Simulation summary

r2SCAN+U+rVV10 gives Cu₂O in No. 11 an incompressibility of 70 GPa. As measured, Cu2O (cuprite, simple cubic, Pn-3m) has a bulk modulus of 112 GPa (quoted earlier experiment). r2SCAN gives SrCu₂ThS₄ in No. 10 an incompressibility of 50 GPa. r2SCAN gives Hf₅Os₈Ga₅ in No. 65 an incompressibility of 229 GPa. r2SCAN predicts that Zr12Co15Al32 in P4/mmm has an incompressibility of 138 GPa. r2SCAN+rVV10 gives TlIn₇N₈ in No. 156 an incompressibility of 139 GPa. r2SCAN predicts that CuGaAl in F-43m has an incompressibility of 106 GPa. r2SCAN predicts that Ni₃N in No. 65 has an incompressibility of 216 GPa. r2SCAN predicts that Ba2Os2Cu4As3P2 in I4/mmm has an incompressibility of 86 GPa. r2SCAN predicts that IrGe2 in P2/m has an incompressibility of 156 GPa. r2SCAN predicts that Ruddlesden-Popper Sr₂ZrO₄ in No. 139 has an incompressibility of 129 GPa. r2SCAN predicts that NiAl₃ in No. 63 has an incompressibility of 120 GPa. r2SCAN gives CaTe2O7 in P3121 an incompressibility of 109 GPa. r2SCAN gives Sc6Ta2C7 in C2/m an incompressibility of 184 GPa. r2SCAN+rVV10 predicts that Ti₂MoTe₂S₄ in No. 194 has an incompressibility of 41 GPa. r2SCAN gives CoOs₃Si₄ in No. 229 an incompressibility of 287 GPa. r2SCAN+rVV10 predicts that CdZn₄Te₄S in No. 44 has an incompressibility of 54 GPa. r2SCAN gives MgAl2O4 in P213 an incompressibility of 202 GPa. As measured, MgAl2O4 (Fd-3m) has a bulk modulus of 197.4 GPa (293 K, resonant sphere technique). r2SCAN gives V3Cu4 in I4/mmm an incompressibility of 152 GPa. PBEsol predicts that NiRhPb₃ in No. 62 has an incompressibility of 91 GPa. LDA gives InBi in P4/nmm an incompressibility of 44 GPa. r2SCAN predicts that Na₄MoO₅ in No. 2 has an incompressibility of 54 GPa. r2SCAN gives ThMo₂O₈ in No. 126 an incompressibility of 32 GPa. r2SCAN predicts that MnSc₃Zr₄N₈ in No. 21 has an incompressibility of 232 GPa. r2SCAN predicts that MgPt₂Al₂ in No. 164 has an incompressibility of 137 GPa. r2SCAN+rVV10 gives BaThO3 in R-3 an incompressibility of 86 GPa. PBEsol gives Ca₂AgN in No. 63 an incompressibility of 56 GPa. r2SCAN predicts that MnScHf₂N₄ in No. 123 has an incompressibility of 237 GPa. r2SCAN predicts that PtGe₃O₈ in No. 113 has an incompressibility of 256 GPa. r2SCAN+rVV10 predicts that SnS in No. 198 has an incompressibility of 27 GPa. Measurements on SnS (Pnma) find a bulk modulus of 36.6 GPa (synchrotron powder XRD under pressure). r2SCAN predicts that Mn₅Al₈ in No. 217 has an incompressibility of 105 GPa. r2SCAN+rVV10 gives CsCuMoTe₄ in No. 82 an incompressibility of 20 GPa. r2SCAN gives CaPoO3 in Pnma an incompressibility of 76 GPa.